{"compound": "Pt2Si", "space_group": "I4/mmm", "method": "PW91", "basal-plane ρλ [10⁻¹⁶ Ω m²]": 17.63, "ρλ along the c-axis [10⁻¹⁶ Ω m²]": 6.590}
{"compound": "nickeline (NiAs)", "space_group": "No. 194", "system": "external pressure of 10 GPa", "method": "GGA-PBE", "basal-plane ρλ [10⁻¹⁶ Ω m²]": 8.482, "ρλ along the c-axis [10⁻¹⁶ Ω m²]": 7.913}
{"compound": "9R Li", "space_group": "R-3m", "method": "GGA-PBE", "basal-plane ρλ [10⁻¹⁶ Ω m²]": 9.513, "ρλ along the c-axis [10⁻¹⁶ Ω m²]": 9.862}
{"compound": "AuAg2Cd", "space_group": "P3m1", "system": "on the lattice of AuAg2In", "method": "GGA-PBE", "basal-plane ρλ [10⁻¹⁶ Ω m²]": 9.998, "ρλ along the c-axis [10⁻¹⁶ Ω m²]": 11.00}
{"compound": "alpha-Hf", "method": "GGA-PBE", "basal-plane ρλ [10⁻¹⁶ Ω m²]": 15.01, "ρλ along the c-axis [10⁻¹⁶ Ω m²]": 11.29}
{"compound": "RhCu", "space_group": "P3m1", "method": "GGA-PBEsol", "basal-plane ρλ [10⁻¹⁶ Ω m²]": 6.605, "ρλ along the c-axis [10⁻¹⁶ Ω m²]": 8.654}
{"compound": "AgAl", "space_group": "P-6m2", "method": "GGA-PBEsol", "basal-plane ρλ [10⁻¹⁶ Ω m²]": 12.79, "ρλ along the c-axis [10⁻¹⁶ Ω m²]": 11.86}
{"compound": "1T-TiLiSe₂", "method": "GGA-PBEsol", "basal-plane ρλ [10⁻¹⁶ Ω m²]": 11.71, "ρλ along the c-axis [10⁻¹⁶ Ω m²]": 40.76}
{"compound": "TiTa3", "space_group": "R-3m", "system": "on the lattice of TiMo3", "method": "GGA-PBEsol", "basal-plane ρλ [10⁻¹⁶ Ω m²]": 4.314, "ρλ along the c-axis [10⁻¹⁶ Ω m²]": 4.323}
{"compound": "tetragonal AlRhTi₂", "space_group": "No. 123", "method": "GGA-PBE", "basal-plane ρλ [10⁻¹⁶ Ω m²]": 8.066, "ρλ along the c-axis [10⁻¹⁶ Ω m²]": 11.76}
{"compound": "C11b CuHf₂", "method": "GGA-PBEsol", "basal-plane ρλ [10⁻¹⁶ Ω m²]": 15.23, "ρλ along the c-axis [10⁻¹⁶ Ω m²]": 22.84}
{"compound": "1T-RhTe₂", "space_group": "No. 164", "method": "rev-vdW-DF2", "basal-plane ρλ [10⁻¹⁶ Ω m²]": 10.64, "ρλ along the c-axis [10⁻¹⁶ Ω m²]": 19.17}
{"compound": "hexagonal close-packed Pb", "measured": "Pb (Fm-3m): transverse speed of sound 700 m/s (rolled), Debye temperature 105 K (compiled low-temperature limit); Pb (fcc, Fm-3m): Poisson's ratio 0.45; Pb (phase not stated): longitudinal speed of sound 2.16 km/s (bulk (plate) velocity, annealed)", "method": "GGA-PBEsol", "basal-plane ρλ [10⁻¹⁶ Ω m²]": 8.816, "ρλ along the c-axis [10⁻¹⁶ Ω m²]": 7.679, "isotropic Poisson ratio (VRH)": 0.389, "longitudinal wave speed c_L in a polycrystal [km/s]": 2.315, "speed of sound (shear waves, polycrystal) [km/s]": 0.985, "Debye characteristic temperature from elastic data [K]": 106.8}
{"compound": "tetragonal Al₃NiCoIr", "space_group": "No. 99", "system": "in the IrPtNiAl₃ lattice", "method": "GGA-PBEsol", "basal-plane ρλ [10⁻¹⁶ Ω m²]": 13.96, "ρλ along the c-axis [10⁻¹⁶ Ω m²]": 9.976}
{"compound": "In", "space_group": "I4/mmm", "method": "GGA-PBE", "basal-plane ρλ [10⁻¹⁶ Ω m²]": 7.337, "ρλ along the c-axis [10⁻¹⁶ Ω m²]": 7.880}
{"compound": "rhombohedral RhCu₃", "space_group": "No. 166", "method": "GGA-PBE", "basal-plane ρλ [10⁻¹⁶ Ω m²]": 7.604, "ρλ along the c-axis [10⁻¹⁶ Ω m²]": 9.003}